Computed values

Q: What does r²SCAN give for B1 BaS?
A: The bulk modulus K is 45 GPa.
As measured, it has a bulk modulus of 55.6 GPa.

Q: What does r2SCAN+D4 give for AgTe (P-421m)?
A: The mass density is 7.47 g/cc, the energy above the lowest-energy combination of other phases is 83 meV per atom and the DOS at the Fermi level is 0.23 per eV per atom.
In experiments on AgTe (empressite, Pnma), the density is 7.51 g/cm³ (natural massive mineral).

Q: What does r²SCAN give for the magnesium oxide Mg26O25 (R-3)?
A: The rigidity modulus is 128 GPa and the modulus of elasticity is 303 GPa.

Task: estimate the RPBE result for a (010)-oriented surface of Nb5Ga3Al18 intermetallic (Cmmm) (slab: large).
Answer: ΔE_H (RPBE) 0.22 eV, ΔE_N (RPBE) -0.47 eV and RPBE adsorption energy of H relative to that of N 0.69 eV

Task: estimate the an optimally tuned hybrid (PBE-based) result for GaGeTe (R-3m).
Answer: tuned short-range Hartree–Fock exchange fraction 25.8 % and position variance ⟨r²⟩ − ⟨r⟩² of the tuning Wannier function 2.48 Å²

Task: estimate the r2SCAN+rVV10 result for chalcopyrite InLiS2 (I-42d).
Answer: computed E_gap 2.69 eV
Measurements on InLiS2 (Pna21) find a band gap of 3.6 eV.

Task: estimate the r²SCAN result for TlCd3Zr3LiB4 (P3m1).
Answer: formation enthalpy -0.56 eV/atom

Q: What does r²SCAN give for a (01-12)-oriented surface of potassium sodium tin oxide K7NaSn8O12 (R32)?
A: The surface energy per unit area is 0.52 J/m².

Q: What does r²SCAN give for the cadmium aluminum tantalum oxide Cd2AlTaO6 (R3)?
A: The rigidity modulus is 57 GPa and the modulus of elasticity is 153 GPa.

Q: What does HSE give for cristobalite SiO2 (P4_12_12)?
A: The computed lowest direct bandgap is 7.63 eV.
In experiments on SiO2 (P42/mnm), the optical gap is 8.75 eV (single crystal, 290 K, optical absorption threshold).

Task: estimate the r2SCAN+U result for V2Mg2Rb3CsF12 (P6_3/mmc).
Answer: volume 15.7 Å³/atom

Q: What does r2SCAN+rVV10 give for a (321)-oriented surface of zinc indium gallium sulfide Zn5In4Ga4S17 (I-4)?
A: The surface energy per unit area is 0.72 J/m².

Q: What does r²SCAN give for the zirconium cadmium indium nitride Zr36Cd15In3N19 (P-6m2)?
A: The magnetic moment per atom is 0.00 Bohr magnetons per atom.

Q: What does HSE06+D3 give for Cs4Na3SrSbTe3 (C2/m)?
A: The magnetic moment per atom is 0.00 Bohr magnetons per atom.

Q: What does r²SCAN give for the (010) surface of Cu2HgSiSe3S (Cm) (remark: on (010), next to Cu, Hg and Se)?
A: The final-state energy for H2 dissociation onto adjacent sites (r2SCAN) is 0.30 eV.

Task: estimate the HSE result for the strontium iron nitride SrFeN2 (P-1).
Answer: computed E_gap 0.97 eV

Q: What does r2SCAN+rVV10 give for a (10-10)-oriented surface of promethium cadmium fluoride PmCd2F7 (P6_3/mmc)?
A: The surface energy per unit area is 0.69 J/m².

Q: What does r²SCAN give for a (0001)-oriented surface of hafnium carbide HfC3 (P-3) (remark: on (0001), nearest to C)?
A: The dissociative adsorption barrier of gas-phase H2O (r2SCAN) is 2.44 eV, the dissociation barrier of adsorbed H2O (r2SCAN) is 2.54 eV and the transition-state (TS) energy for H2O splitting at the r2SCAN level is 2.44 eV.

Q: What does r2SCAN+rVV10 give for Ca2Y2Bi3 intermetallic (R-3m)?
A: The mass density is 5.88 g/cc and the cohesive energy per atom is 3.87 eV/atom.

Task: estimate the r2SCANh result for In8Ga24P31N (P1).
Answer: volume 21.1 Å³/atom

Task: estimate the HSEsol result for SbAs3O9 (P2_1/c).
Answer: volume 17.1 Å³/atom

Task: estimate the r²SCAN result for the bismuth oxide Bi2O3 (C2/m) (no spin).
Answer: volume 18.0 Å³/atom
In the lab, Bi2O3 (P-421c) shows a volume of 16.88 Å³/atom (diffraction).

Task: estimate the r2SCAN+rVV10 result for the magnesium mercury telluride Mg3HgTe8 (R-3).
Answer: bulk modulus K 44 GPa

Task: estimate the r²SCAN result for a (100)-oriented surface of yttrium iridium boride YIrB2 (Amm2).
Answer: E_vac − EF 1.90 eV

Task: estimate the HSE result for Pb21IrV6O56P7 (R3).
Answer: computed E_gap 2.44 eV

Q: What does r²SCAN give for the lithium iridium oxide LiIrO2 (R-3m)?
A: The bulk modulus K is 130 GPa.

Q: What does r2SCAN+U+rVV10 give for NaFe(CO3)(SeO3) (R3)?
A: The formation enthalpy is -1.48 eV/atom.

Task: estimate the PBEsol, for its lowest face result for the iridium germanide Ir3Ge7 (Im-3m).
Answer: E_surf 1.09 J/m² and WF 4.48 eV

Q: What does r2SCAN+rVV10 give for Bi4GeTe7 (P-3m1)?
A: The formation enthalpy is -0.23 eV/atom.
In experiments on Bi4GeTe7 (P-3m1), the formation enthalpy is -191 kJ/mol.

Q: What does PET-MAD give for the (110) surface of CaCu4Au3O12 (Im-3)?
A: The ΔE_ads of undissociated H2O (relaxed and computed with an ML potential) is -1.02 eV.

Q: What does r2SCAN+U give for the aluminum vanadium oxide Al3VO6 (C2)?
A: The formation enthalpy is -3.15 eV/atom.

Task: estimate the r2SCAN+U result for the yttrium nickel chromium oxide Y2NiCrO6 (P2_1/c).
Answer: bulk modulus K 192 GPa